Computed values

GGA-PBEsol predicts that LiBO$_{2}$ (P2$_{1}$/c, #14) (under uniaxial strain of -2.25% in the [001] direction) has a volume of 9 Å^3/atom. Experimentally, unstrained LiBO2 (P21/c) has a volume of 9.26 Å³/atom (diffraction).
DFT-LDA predicts that TaNbC2 (R-3m) (-0.5% biaxial strain in the (0001) plane) has a volume of 11 Å^3/atom.
GGA-PBE predicts that CuGaS$_{2}$ (copper gallium sulfide) (P3m1, #156) has a volume of 19 Å^3/atom. In experiments on CuGaS2 (I-42d), the volume is 18.72 Å³/atom (diffraction).
MACE-MPA-0 (machine-learned potential) gives VNb$_{2}$WC$_{4}$ (vanadium niobium tungsten carbide) (Pmm2, #25) a volume of 11 Å^3/atom.
GGA-PBEsol gives Ba$_{2}$HfZrO$_{6}$ (barium hafnium zirconium oxide) (P4/mmm, #123) a volume of 14 Å^3/atom.
GGA-PBE predicts that AlGa3P4 (P-43m) has a volume of 21 Å^3/atom.
r²SCAN gives rock salt InN a volume of 13 Å^3/atom. When InN (P63mc) is measured, the volume is 15.39 Å³/atom (diffraction).
GGA-PBE predicts that intermetallic Ir$_{5}$Sn$_{7}$ (I4mm, #107) (under uniaxial strain of -1.5% in the [001] direction) has a volume of 20 Å^3/atom.
GGA-PBEsol predicts that HfSnO$_{4}$ (hafnium tin oxide) (Cmmm, #65) ((001) in-plane biaxial strain of +0.5%) has a volume of 12 Å^3/atom.
PET-OMAD-S (machine-learned potential) predicts that intermetallic AgCuAl$_{2}$ (P2/m, #10) ((001) in-plane biaxial strain of -1.2%) has a volume of 15 Å^3/atom.
GGA-PBEsol predicts that ZrGeO$_{4}$ (Cmmm, #65) (6 GPa) has a volume of 11 Å^3/atom. As measured, ZrGeO4 (I41/a) at ambient pressure has a volume of 10.41 Å³/atom (diffraction).
GGA-PBE predicts that Ba3Ti3O8 (C2/m) (+1% uniaxial strain along [100]) has a volume of 14 Å^3/atom.
GGA-PBE predicts that HfTaMn4 (P63/mmc) has a volume of 14 Å^3/atom.
revTPSS predicts that PbSrTi2O6 (P4/mmm) (at 20 GPa) has a volume of 11 Å^3/atom.
GGA-PBE predicts that ordered TiGe$_{0.5}$Si$_{1.5}$ (C222, #21) has a volume of 15 Å^3/atom.
GGA-PBEsol predicts that KMnH$_{3}$ (potassium manganese hydride) (Pm-3m, #221) (AFM, alternating (111) planes) has a volume of 12 Å^3/atom.
GFN1-xTB (tight binding) gives W7Mo (C2/m) (+1.6% uniaxial strain along [010]) a volume of 17 Å^3/atom.
GGA-PBEsol gives PbZrO3 (Cmcm) (+1.6% uniaxial strain along [100]) a volume of 14 Å^3/atom. As measured, unstrained PbZrO3 (Pbam) has a volume of 14.25 Å³/atom (300 K, diffraction).
PBE+D3(BJ) gives Sn2S3Se (P3m1) (remark: doubtful: it relaxed to a cell whose proportions differ from the given one's by over 8%) a volume of 22 Å^3/atom.
r2SCAN+D3(BJ) predicts that GaAuNI (R3m, #160) has a volume of 21 Å^3/atom.
GGA-PBE gives intermetallic CoAuCu (P3m1, #156) a volume of 14 Å^3/atom.
EAM (force field) predicts that NiPt3Pd2Au2 (Fmm2) (+2.25% biaxial strain in the (010) plane) has a volume of 15 Å^3/atom.
DFT-LDA gives ordered In$_{0.25}$Ga$_{0.75}$As (Amm2, #38) a volume of 24 Å^3/atom.
PET-OMat-S (machine-learned potential) predicts that intermetallic Ir$_{2}$RhAl$_{3}$ (P4/mmm, #123) has a volume of 14 Å^3/atom.
WC gives cubic BaF$_{2}$ a volume of 19 Å^3/atom. When BaF2 (Fm-3m) is measured, the volume is 19.86 Å³/atom (diffraction).
PBE+U predicts that GdOsGa3 (Pm-3m) has a volume of 18 Å^3/atom.
GGA-PBEsol predicts that beta′-RuNb (under uniaxial strain of -1% in the [110] direction) has a volume of 15 Å^3/atom. Experiment gives unstrained RuNb (P4/mmm) a volume of 15.88 Å³/atom (diffraction).
DFT-LDA predicts that Bi4NO4Cl (C2/m) has a volume of 17 Å^3/atom.
GGA-PBE gives Ba$_{3}$PbS$_{4}$ (barium lead sulfide) (Pm-3m, #221) a volume of 32 Å^3/atom.
EAM (force field) gives intermetallic CoCu (P4/nmm, #129) a volume of 12 Å^3/atom.
PET-OMAD-S (machine-learned potential) predicts that intermetallic AuInSn$_{2}$ (P-3m1, #164) has a volume of 26 Å^3/atom.
PET-OMat-S (machine-learned potential) predicts that W$_{2}$MoC$_{3}$ (tungsten molybdenum carbide) (P-6m2, #187) (under uniaxial strain of +2% in the [11-20] direction) has a volume of 11 Å^3/atom.